Computed values

| Compound | Symmetry | Functional | Remark | Result | experiment |
|---|---|---|---|---|---|
| chalcopyrite AgAlSe2 | - | r2SCAN+D3 | - | calculated least direct gap 1.84 eV | band gap 2.7 eV (powder, diffuse reflectance) |
| Ag2WO4 | Pnn2 | DFT (PBE) | the highest polar mode's | TO phonon at Γ 851 cm⁻¹ | - |
| monoclinic InNbO4 | - | AM05 | - | volume 12.1 Å³/atom | volume 11.96 Å³/atom (diffraction) |
| TmPt3 | Pm-3m | r2SCAN+D4 | - | formation energy -1.17 eV/atom | formation enthalpy -364 kJ/mol (give or take 0.022, by direct synthesis calorimetry) |